{"compound": "Sn₂Hf₃S₅Se₅", "space_group": "#156", "method": "SOGGA", "remark": "doubtful: the gap is so narrow that the bands may be inverted", "electron band mass [m_e]": 0.40}
{"compound": "ZnHf₅", "space_group": "#189", "method": "r2SCAN+SOC", "formation enthalpy [eV per atom]": 0.01}
{"compound": "elpasolite GaKRb₂F₆", "method": "DFT-HSE06", "calculated smallest direct gap [eV]": 8.267}
{"compound": "ZnCd₄S₃Se₂", "space_group": "#160", "method": "Stillinger-Weber (force field)", "incompressibility [GPa]": 62}
{"compound": "AsS₂", "space_group": "#12", "method": "r2SCAN+D3(BJ)", "crystallographic density D_x [g cm⁻³]": 3.430, "average distance from each atom to its closest neighbor [Å]": 2.180, "cell parameter a [Å]": 14.19, "unit-cell edge length b [Å]": 3.686, "c [Å]": 5.476, "conventional unit cell angle β [degrees]": 110.0}
{"compound": "PbSr₂S₃", "space_group": "#164", "method": "DFT-r2SCAN", "calculated smallest direct gap [eV]": 2.446}
{"compound": "WC-type molybdenum phosphide", "method": "N12", "N(E) within ~0.2 eV of E_F [states/eV per atom]": 0.386, "average Fermi velocity [10⁵ m/s]": 6.261}
{"compound": "AlAgZr₂", "space_group": "#139", "method": "PET-MAD-S 1.6 (machine-learned potential)", "incompressibility [GPa]": 104}
{"compound": "famatinite-type Cu₃SbSe₄", "method": "DFT-r2SCAN", "formation enthalpy [eV per atom]": -0.23, "expt.": "formation enthalpy = -178.6 kJ/mol (powder, 298 K, EMF)"}
{"compound": "GaAsO₃", "space_group": "#160", "method": "DFT-HSE06", "calculated smallest direct gap [eV]": 5.241}
{"compound": "Co₄V₄SiGe₃", "space_group": "#215", "system": "pressurized to 16 GPa", "method": "DFT-PBEsol", "mean atomic volume [Å^3/atom]": 12.4}
{"compound": "CuCo₃Mo₂", "space_group": "#166", "method": "DFT-PBEsol", "N(E) within ~0.2 eV of E_F [states/eV per atom]": 1.472, "electron spin polarization in an energy window around E_F [%]": -23.28, "polycrystalline shear modulus in the Voigt-Reuss-Hill approximation [GPa]": 122.7, "Young's modulus E in the Hill approximation [GPa]": 317.6, "elastic constant C11 [GPa]": 451.9, "elastic constant C12 [GPa]": 196.3}